* TaHo3O7 (C222_1, No. 20): DFT-r2SCAN volume 13.1 Å³/atom
* Ga9Ba19N9 (C2/m, No. 12), (60-1) face: r2SCAN+rVV10 surface energy 0.63 J/m2
* AlH3 (Pnnm): DFT-HSE06 formation energy -0.03 eV/atom [experimental value: formation enthalpy -7.1 kJ/mol, or -0.0184 eV/atom (powder, DSC)]
* Sn7Fe3 (Im-3m, No. 229): DFT-r2SCAN bulk modulus 59 GPa
* Sn3Ni2La3 (Cmcm, No. 63): r2SCAN+rVV10 elongation of the equilibrium shape 1.21, flatness of the equilibrium shape 1.107, share of the equilibrium shape on its main form of face 23 %, mean surface energy of the equilibrium shape 1.03 J/m², formation energy of a 5 nm particle -0.515 eV per atom, sphericity of the equilibrium shape 0.92
* Rh3LaGe2 (P6/mmm, No. 191), (20-21) face: r2SCAN+rVV10 surface energy 1.69 J/m2
* rock-salt ScP (Fm-3m): DFT-r2SCAN resistivity at 300 K of a square wire 8 nm wide in r2SCAN 62.7 μΩ cm
* Ga5CoU (P4/mmm, No. 123), (112) face: DFT-r2SCAN adsorption energy of H by r2SCAN -0.45 eV, adsorption energy of CH3 by r2SCAN 0.78 eV, adsorption energy of H less that of CH3 by r2SCAN -1.23 eV
* Ni4Sb3Te5 (R3, No. 146), (10-11) face: RPBE (remark: on the Te side of (10−11), next to Ni and Te) energy of H2's fragments side by side in RPBE 0.91 eV
* OsLa4Si5O18 (P1, No. 1): DFT-r2SCAN formation energy -3.04 eV/atom
* α-titanium aluminum carbide 312: DFT-r2SCAN density 4.25 g/cm³, cohesive energy 6.36 eV/atom, states at Fermi level 0.279 per eV per atom [experimental value: density 4.2 g/cm³ (312 MAX phase)]
* IrAl2O6 (P4_2/mnm, No. 136): DFT-r2SCAN formation energy -2.13 eV/atom